First-principles data

ScInN2 [C2/m] | AM05 | calculated direct band gap 1.426 eV
Al4TeSeS2 [P3m1] | PET-OMat-S+D3(BJ) (machine-learned potential) | lowest q = 0 optical phonon frequency ν_opt (minus sign if imaginary) -28.76 cm^-1
SbTaF8 [Cmmm] | PET-MAD-S 1.6+D3(BJ) (machine-learned potential) | heat of formation -2.90 eV per atom
WReS4 [P2_1/m], at p = 3 GPa | r²SCAN+D3(BJ) | lattice parameter a 5.647 Å | b-axis lattice constant 3.161 Å | c lattice constant 11.74 Å | density 7.969 g/cm^3 | ⟨dNN⟩ 2.375 Å | shortest bond length from W to its first coordination sphere 2.377 Å
Bi2RuAlO6 [R-3] | PBEsol | density 9.296 g/cm^3 | ⟨dNN⟩ 2.020 Å | lattice parameter a 5.590 Å | c lattice constant 12.71 Å | ⟨dNN⟩ (Ru site, 6-fold coordination) 2.050 Å
Ni3Cu3In2 [Pmm2] | r2SCAN | volume 13.2 Å^3/atom
TaMoS2Se2 [P3m1] | SCAN (remark: doubtful: it includes the strain energy of another functional's geometry) | heat of formation -0.88 eV per atom
K2IBr [P4/mmm] | PBE | effective mass of electrons 0.33 m₀
BaCeNCl3 [Ima2], +3.6% biaxial strain in the (001) plane, other dimensions held | PET-OMat-S (machine-learned potential) | strain energy Es 9.830 meV per atom | mean in-plane stress (negative in compression) 1.306 GPa
magnesium metasilicate [R32] | rigid-ion Morse (force field) | volume 9.1 Å^3/atom; vs experimental value: MgSiO3 (Pbca): volume 10.41 Å³/atom (diffraction)
RbOH [P21/m], +1.5% biaxial strain in the (010) plane, other dimensions held | PBEsol (remark: doubtful) | mh* (harmonic average over directions) 1.922 m₀
MgCd4Zn3O8 [Pm], -1.2% uniaxial strain along [001] | r2SCAN | lattice parameter a 8.174 Å | b-axis lattice constant 3.409 Å | c lattice constant 8.044 Å | density 5.936 g/cm^3 | ⟨dNN⟩ 2.026 Å | shortest bond length from Zn to its first coordination sphere 1.957 Å